DFT results

Task: estimate the DFT-PBEsol result for PbSnHfNbO6 (F-43m, cubic).
Answer: volume 13.4 Å3/atom

Q: What does r²SCAN+D4 give for trigonal Se (+1.6% isotropic strain within the (10-10) plane)?
A: The volume is 27.5 Å3/atom.
Experimentally, unstrained Se (P3121) has a volume of 27.26 Å³/atom (diffraction).